First-principles data

Compound & Space group & System & experiment & Method & Remark & Cell volume per atom [A^3/atom] \\
\hline
Al$_2$CaSrO$_6$ & #123 & - & - & GGA-PBE & - & 10.9 \\
InCaRbP$_2$ & #115 & -1.2% (001) biaxial strain & - & GGA-PBE & - & 34.8 \\
Mg$_2$GeSiN$_4$ & #7 & uniaxial strain ε = +3.6% along [100] & - & PET-OMAD-S (machine-learned potential) & - & 11.5 \\
SnO$_2$ & #154 & - & SnO2 (P42/mnm): volume = 11.92 Å³/atom (diffraction) & PET-OMat-S (machine-learned potential) & - & 18.0 \\
InGa4Sb3As2 & R3m & - & - & GGA-PBEsol & - & 27.3 \\
Ni$_2$AsSb & #187 & under 2 GPa pressure & - & optB88-vdW & - & 16.3 \\
SnCd$_7$S$_4$Se$_4$ & #65 & - & - & GGA-PBEsol & - & 21.3 \\
Zn$_8$S$_5$Se$_3$ & #156 & - & - & PET-OMat-S (machine-learned potential) & - & 21.5 \\
ZnPbSSe & #123 & - & - & MACE-MPA-0 (machine-learned potential) & - & 23.8 \\
Sn$_2$GeTe$_3$ & #164 & +1% (11$\bar{2}$0) biaxial strain & - & GGA-PBE & - & 31.5 \\
La2NiTiO6 & P4/mmm & - & - & CHGNet 0.3.0 (machine-learned potential) & - & 12.2 \\
NiZn$_2$O$_3$ & #164 & -2% (0001) biaxial strain & - & r2SCAN+rVV10 & - & 9.2 \\
Al$_3$CuCo$_2$W$_2$ & #47 & -0.75% (100) biaxial strain & - & EAM (force field) & doubtful: it relaxed to a cell whose proportions differ from the given one's by over 8% & 14.6 \\
InGaN$_2$ & #166 & -3.6% (0001) biaxial strain & - & GFN1-xTB (tight binding) & - & 12.1 \\
Al$_3$Sc$_5$N$_8$ & #10 & - & - & GGA-PBE & - & 10.4 \\
Na3Mn2O4 & Fddd & - & - & PBE+U & - & 14.5 \\
Sr3Fe2O5Br2 & I4/mmm & - & volume = 16.56 Å³/atom (diffraction) & PBE+D3(BJ) & - & 16.4 \\
MgZnO2 & P-6m2 & -1.5% biaxial strain in the (10-10) plane & - & rigid-ion Morse (force field) & - & 10.9 \\
Sn$_4$Pt & #68 & -0.75% (001) biaxial strain & unstrained Sn4Pt (Ccce): volume = 23.39 Å³/atom (diffraction) & MACE-MPA-0 (machine-learned potential) & - & 24.3 \\
CuRh & #65 & under 3 GPa pressure & - & r²SCAN & - & 12.9 \\
AlB$_5$P$_6$ & #189 & - & - & PBE+D3 & - & 17.1 \\
zinc-blende ZnS & - & - & volume = 19.09 Å³/atom (diffraction) & GGA-PBE & - & 20.2 \\
GeSiO$_4$ & #4 & uniaxial strain ε = +1% along [100] & - & GGA-PBEsol & - & 15.8 \\
AlLuSc$_2$O$_6$ & #187 & under 1.5 GPa pressure & - & GGA-PBEsol & - & 11.7 \\
TeMoO$_6$ & #123 & under 10 GPa pressure & - & GGA-PBE & - & 13.1 \\
CdCu & #221 & +0.5% (001) biaxial strain & - & r²SCAN & - & 15.8 \\
CrSe2 & P63/mmc & - & - & rVV10 & - & 19.4 \\
SnCdMg$_2$O$_4$ & #6 & under 2 GPa pressure & - & PBEsol+D3 & doubtful: it relaxed to a cell whose proportions differ from the given one's by over 8% & 12.2 \\
GaIn$_3$O$_6$ & #146 & +1% (0001) biaxial strain & - & r²SCAN & - & 12.1 \\
AlGa$_5$N$_4$P$_2$ & #8 & +1% (001) biaxial strain & - & MACE-MPA-0 (machine-learned potential) & - & 14.4 \\
TmZrSb & I4/mmm & +2.4% uniaxial strain along [110] & - & PET-OMat-S (machine-learned potential) & - & 25.1 \\
SiSn & #186 & input structure: variant 2 in space group P63mc & - & GFN1-xTB (tight binding) & - & 27.5 \\